Calculated properties

When a nanosheet of ordered W0.5Mo0.5S1.5Se0.5 (-1.6% uniaxial strain in its plane, at right angles to a shortest lattice vector) is calculated with DFT-PBEsol, the reciprocal of the direction-averaged inverse hole effective mass is 0.524 m₀, the ΔE vs. the undeformed cell is 3.354 meV atom⁻¹ and the uniaxial membrane stress (negative in compression) is -2.248 N/m.
We ran GW (G₀W₀@PBE) on RbSnBr3 (rubidium tin bromide) (Pm-3m) (+1% biaxial strain in the (111) plane) and found that its computed band-gap energy is 1.23 eV.
We ran CHGNet 0.3.0 (machine-learned potential) on Li2TiO3 (lithium metatitanate) (C2/c) (-2.4% biaxial strain in the (001) plane) and found that its volume per atom is 8.6 Å³ per atom.
We ran DFT (LDA) on Al2B3N3P2 (Cm) (at 5 GPa) and found that its average electron effective mass is 0.44 m₀.
When Ga7BAs8 (Pm) is calculated with DFT-r2SCAN, the calculated density is 5.320 g/cm3, the mean nearest-neighbour (NN) spacing is 2.333 Å, the length of lattice vector a is 6.454 Å, the b-axis length is 7.838 Å, the c-axis length is 6.775 Å and the conventional-cell β is 90.02 deg.
When cubic strontium fluoride (-2.25% biaxial strain in the (001) plane, other dimensions held) is calculated with GW (G₀W₀@PBE), the computed band-gap energy is 10.45 eV.
We ran DFT (LDA) on NaIO2F2 (Cmcm) (remark: doubtful: it includes the strain energy of another functional's geometry) and found that its formation energy from the elements is -1.78 eV/atom. As measured, NaIO2F2 (Cmcm) has a formation enthalpy of -848.7 kJ/mol (298 K, solution calorimetry).
When B2 MnPd (Pm-3m) is calculated with DFT-r2SCAN (remark: not the ground state), the electronic density of states near the Fermi level (within about 0.2 eV) is 0.508 states/eV per atom, the spin polarization near E_F is -46.10 % and the largest local spin magnetic moment μ_spin is 4.142 Bohr magnetons. In experiments on MnPd (P4/mmm), the ordered moment is 4.4 μB (for Mn, neutron diffraction).
We ran mBJ on ZrAl2O5 (Cmcm) (+3.38% shear strain between [100] and [001]) and found that its computed band-gap energy is 5.79 eV.
We ran PET-OMat-S (machine-learned potential) on ZrSiC2 (P3m1) and found that its volume per atom is 13.5 Å³ per atom.
When ordered Ga0.8Al0.2As (Imm2) (-2.25% uniaxial strain along [100]) is calculated with DFT-PBEsol, the reciprocal of the direction-averaged inverse hole effective mass is 0.099 m₀, the ΔE vs. the undeformed cell is 4.142 meV atom⁻¹ and the stress along the uniaxial loading direction (positive for tension) is -2.589 GPa.
When BiCuSe2 (Pmmn) is calculated with PBE+D3(BJ), the electronic density of states near the Fermi level (within about 0.2 eV) is 0.212 states/eV per atom.
When Pb2LaPS6 (C2/m) is calculated with rSCAN (remark: doubtful: the average over energy may be far from the value at the Fermi level itself, and can even change the other way), the electronic density of states near the Fermi level (within about 0.2 eV) is 0.125 states/eV per atom.
We ran DFT-PBEsol on Li2KBN2 (I4/mmm) (+0.5% biaxial strain in the (110) plane) and found that its computed smallest valence-to-conduction band gap at the same k-point is 3.953 eV.
When ZrSi2O6 (C222) is calculated with DFT (LDA) (remark: doubtful), the reciprocal of the direction-averaged inverse hole effective mass is 1.808 m₀.
When ordered LiTa0.5Nb0.5O3 (R-3) (+2% biaxial strain in the (0001) plane) is calculated with DFT-PBEsol, the average electron effective mass is 0.60 m₀.